Ge2 N2 O1 in P63/m, no. 176 by HSE06 → calculated VBM–CBM gap 4.37 eV
As2 Se1 Te2 in P21, no. 4 by rev-vdW-DF2 → calculated VBM–CBM gap 0.32 eV; vs experiment: As2 Se1 Te2 (amorphous): optical gap = 0.89 eV (optical absorption edge)
CaGe3Se4 in R3 by HSE06 → calculated VBM–CBM gap 1.63 eV
rubidium copper selenide RbCu3Se2 in C2/m, no. 12 by r2SCAN+rVV10 → calculated VBM–CBM gap 0.37 eV
S2 Te1 in P-3m1, no. 164 by G0W0 with spin-orbit coupling → calculated VBM–CBM gap 0.44 eV
Ga2 Se1 Te1 in R3m, no. 160 by HSE06 → calculated VBM–CBM gap 0.97 eV; vs experiment: GaTe0.5Se0.5 (alloy, monoclinic, C2/m): band gap = 1.8 eV (nanostructure, photoluminescence)
sodium lithium manganese telluride NaLiMnTe2 in P3m1, no. 156 by HSE06 → calculated VBM–CBM gap 2.57 eV
MgZnO2 in P-4m2 by HSEsol → calculated VBM–CBM gap 3.66 eV; vs experiment: Mg0.5Zn0.5O (alloy): band gap = 4.5 eV (film, metastable solid solution)